First-principles data

NaB15 [Imma]; r2SCAN-L; atomic volume: 8 Å3/atom [lab value: volume 7.92 Å³/atom (diffraction)]
half-Heusler NiYSb; rev-vdW-DF2; atomic volume: 21 Å3/atom [lab value: volume 20.96 Å³/atom (diffraction)]
stannite ZnCu2GeSe4; r2SCAN meta-GGA; atomic volume: 22 Å3/atom [lab value: volume 21.73 Å³/atom (diffraction)]
LaAuSb2 [P4/nmm]; LAK; atomic volume: 28 Å3/atom [lab value: volume 25.66 Å³/atom (diffraction)]
fluorite TbO2, 4f electrons in the valence; r2SCAN+rVV10; atomic volume: 12 Å3/atom [lab value: volume 11.85 Å³/atom (diffraction)]
Sn2Rh [I4/mcm]; r2SCANh; atomic volume: 19 Å3/atom [lab value: volume 19.25 Å³/atom (diffraction)]
InBa2SbSe5 [Cmc21]; revPBE+D3; atomic volume: 29 Å3/atom [lab value: volume 29.56 Å³/atom (153 K, diffraction)]
orthorhombic FeLuO3; r2SCAN+D4; atomic volume: 11 Å3/atom [lab value: volume 10.94 Å³/atom (diffraction)]
β-UO3 [P21]; r2SCAN meta-GGA; atomic volume: 15 Å3/atom [lab value: UO3 (Pm-3m): volume 18.06 Å³/atom (diffraction)]
MgZn2-type Os2Sc; LAK; atomic volume: 17 Å3/atom
monoclinic NiP2; B3LYP; atomic volume: 16 Å3/atom [lab value: volume 14.50 Å³/atom (diffraction)]
B2 OsTi; MACE-MPA-0 (a learned potential that was trained on PBE), at its own relaxed structure and not DFT's; atomic volume: 15 Å3/atom [lab value: volume 14.61 Å³/atom (diffraction)]